* CoAl2 (Fm-3m): optB88-vdW elastic stiffness coefficient c44 47.33 GPa, Poisson's ratio (Voigt–Reuss–Hill average) 0.312, speed of sound (longitudinal, polycrystalline) 6.632 km/s, speed of sound (shear waves, polycrystal) 3.465 km/s, Debye characteristic temperature from elastic data 468.1 K
* FePt2Hg (P4/mmm): PET-OMat-S (machine-learned potential) elastic stiffness coefficient c44 33.65 GPa, Poisson's ratio (Voigt–Reuss–Hill average) 0.378, speed of sound (longitudinal, polycrystalline) 3.453 km/s, speed of sound (shear waves, polycrystal) 1.531 km/s, Debye characteristic temperature from elastic data 203.5 K
* LiNbO3-type MgTiO3: rigid-ion Morse (force field) elastic stiffness coefficient c44 97.95 GPa, Poisson's ratio (Voigt–Reuss–Hill average) 0.274, speed of sound (longitudinal, polycrystalline) 9.266 km/s, speed of sound (shear waves, polycrystal) 5.170 km/s, Debye characteristic temperature from elastic data 788.1 K [experimental value: MgTiO3 (R-3): Debye temperature = 687 K (from elastic constants, from the density and sound velocities measured by Liebermann); MgTiO3 (ilmenite structure, R-3): longitudinal speed of sound = 8.38 km/s (polycrystal), transverse speed of sound = 4.49 km/s (polycrystal)]
* VTaNbC3 (P-3m1): PET-OMat-S (machine-learned potential) elastic stiffness coefficient c44 203.3 GPa, Poisson's ratio (Voigt–Reuss–Hill average) 0.243, speed of sound (longitudinal, polycrystalline) 7.499 km/s, speed of sound (shear waves, polycrystal) 4.367 km/s, Debye characteristic temperature from elastic data 656.7 K
* SnGe2SiSe8 (P-4): PET-OMat-S (machine-learned potential) elastic stiffness coefficient c44 13.92 GPa, Poisson's ratio (Voigt–Reuss–Hill average) 0.225, speed of sound (longitudinal, polycrystalline) 2.489 km/s, speed of sound (shear waves, polycrystal) 1.483 km/s, Debye characteristic temperature from elastic data 156.3 K
* CuGa2PSe2 (I-4m2): PET-OMat-S (machine-learned potential) elastic stiffness coefficient c44 44.51 GPa, Poisson's ratio (Voigt–Reuss–Hill average) 0.279, speed of sound (longitudinal, polycrystalline) 4.723 km/s, speed of sound (shear waves, polycrystal) 2.617 km/s, Debye characteristic temperature from elastic data 309.7 K
* chalcopyrite ZnSiN2: PET-OMAD-S (machine-learned potential) elastic stiffness coefficient c44 156.7 GPa, Poisson's ratio (Voigt–Reuss–Hill average) 0.268, speed of sound (longitudinal, polycrystalline) 8.431 km/s, speed of sound (shear waves, polycrystal) 4.748 km/s, Debye characteristic temperature from elastic data 724.2 K
* Nb5MoSn2 (P-4m2): PET-OMAD-S (machine-learned potential) elastic stiffness coefficient c44 51.24 GPa, Poisson's ratio (Voigt–Reuss–Hill average) 0.333, speed of sound (longitudinal, polycrystalline) 5.149 km/s, speed of sound (shear waves, polycrystal) 2.576 km/s, Debye characteristic temperature from elastic data 329.4 K
* LaAuN (P4/nmm): PET-MAD-S 1.6 (machine-learned potential) elastic stiffness coefficient c44 45.74 GPa, Poisson's ratio (Voigt–Reuss–Hill average) 0.292, speed of sound (longitudinal, polycrystalline) 4.216 km/s, speed of sound (shear waves, polycrystal) 2.283 km/s, Debye characteristic temperature from elastic data 288.2 K
* HfPt3S6Se2 (P3m1): MACE-MPA-0+D3(BJ) (machine-learned potential) elastic stiffness coefficient c44 15.06 GPa, Poisson's ratio (Voigt–Reuss–Hill average) 0.281
* MoVFeAl (P4mm): SevenNet-0 (machine-learned potential) elastic stiffness coefficient c44 11.72 GPa, Poisson's ratio (Voigt–Reuss–Hill average) 0.423, speed of sound (longitudinal, polycrystalline) 5.135 km/s, speed of sound (shear waves, polycrystal) 1.873 km/s, Debye characteristic temperature from elastic data 264.1 K
* LiTaN2 (I-42d): PET-MAD-S 1.6 (machine-learned potential) elastic stiffness coefficient c44 56.23 GPa, Poisson's ratio (Voigt–Reuss–Hill average) 0.276, speed of sound (longitudinal, polycrystalline) 4.519 km/s, speed of sound (shear waves, polycrystal) 2.514 km/s, Debye characteristic temperature from elastic data 353.2 K
* Sr3CdC4N8 (R-3m): PBEsol elastic stiffness coefficient c44 5.87 GPa, highest Γ-point phonon frequency of the simulation cell 2074 1/cm, alloy formation enthalpy from the R-3m parent compounds CdCN2 and SrCN2 17.02 meV atom⁻¹, Poisson's ratio (Voigt–Reuss–Hill average) 0.395
* Zr2Ru (P-3m1): PET-MAD-S 1.6 (machine-learned potential) elastic stiffness coefficient c44 64.13 GPa, Poisson's ratio (Voigt–Reuss–Hill average) 0.336, speed of sound (longitudinal, polycrystalline) 4.745 km/s, speed of sound (shear waves, polycrystal) 2.357 km/s, Debye characteristic temperature from elastic data 295.9 K
* AuAsO4 (I-4): MACE-MPA-0 (machine-learned potential) elastic stiffness coefficient c44 22.24 GPa, Poisson's ratio (Voigt–Reuss–Hill average) 0.193, speed of sound (longitudinal, polycrystalline) 3.423 km/s, speed of sound (shear waves, polycrystal) 2.113 km/s, Debye characteristic temperature from elastic data 283.0 K
* GaAlPBi (P3m1): PBEsol elastic stiffness coefficient c44 21.98 GPa, Poisson's ratio (Voigt–Reuss–Hill average) 0.305, speed of sound (longitudinal, polycrystalline) 4.079 km/s, speed of sound (shear waves, polycrystal) 2.159 km/s, Debye characteristic temperature from elastic data 244.3 K
* Rb2ZnGeTe4 (I-42m): PET-OMAD-S (machine-learned potential) elastic stiffness coefficient c44 9.28 GPa, Poisson's ratio (Voigt–Reuss–Hill average) 0.259, speed of sound (longitudinal, polycrystalline) 2.583 km/s, speed of sound (shear waves, polycrystal) 1.473 km/s, Debye characteristic temperature from elastic data 152.2 K
* In6AlAs6Sb (R3m): r2SCAN elastic stiffness coefficient c44 25.09 GPa, Poisson's ratio (Voigt–Reuss–Hill average) 0.286, Vickers hardness H_V from an empirical formula 4.266 GPa, speed of sound (longitudinal, polycrystalline) 4.200 km/s, speed of sound (shear waves, polycrystal) 2.299 km/s, Debye characteristic temperature from elastic data 249.7 K
* IrPdGe (P-62m): SevenNet-l3i5 (machine-learned potential) elastic stiffness coefficient c44 36.41 GPa, Poisson's ratio (Voigt–Reuss–Hill average) 0.414, speed of sound (longitudinal, polycrystalline) 4.089 km/s, speed of sound (shear waves, polycrystal) 1.568 km/s, Debye characteristic temperature from elastic data 212.6 K
* HfCo2ZnGe2 (P-3m1): MACE-MPA-0 (machine-learned potential) elastic stiffness coefficient c44 57.96 GPa, Poisson's ratio (Voigt–Reuss–Hill average) 0.332, speed of sound (longitudinal, polycrystalline) 4.640 km/s, speed of sound (shear waves, polycrystal) 2.328 km/s, Debye characteristic temperature from elastic data 319.7 K
* Mn2AlSi (P4/mmm): PET-OMat-S (machine-learned potential) elastic stiffness coefficient c44 97.12 GPa, Poisson's ratio (Voigt–Reuss–Hill average) 0.299, speed of sound (longitudinal, polycrystalline) 6.828 km/s, speed of sound (shear waves, polycrystal) 3.653 km/s, Debye characteristic temperature from elastic data 532.1 K
* InAl5As3P3 (P3m1): PET-OMAD-S (machine-learned potential) elastic stiffness coefficient c44 30.77 GPa, Poisson's ratio (Voigt–Reuss–Hill average) 0.288, Vickers hardness H_V from an empirical formula 5.339 GPa, speed of sound (longitudinal, polycrystalline) 5.821 km/s, speed of sound (shear waves, polycrystal) 3.177 km/s, Debye characteristic temperature from elastic data 374.1 K
* Au2InGaTe4 (I-42m): PBEsol elastic stiffness coefficient c44 23.89 GPa, Poisson's ratio (Voigt–Reuss–Hill average) 0.359, speed of sound (longitudinal, polycrystalline) 3.188 km/s, speed of sound (shear waves, polycrystal) 1.496 km/s, Debye characteristic temperature from elastic data 159.4 K
* PbB2ZrO6 (R-3): SevenNet-l3i5 (machine-learned potential) elastic stiffness coefficient c44 34.15 GPa, Poisson's ratio (Voigt–Reuss–Hill average) 0.319, speed of sound (longitudinal, polycrystalline) 5.418 km/s, speed of sound (shear waves, polycrystal) 2.795 km/s, Debye characteristic temperature from elastic data 398.3 K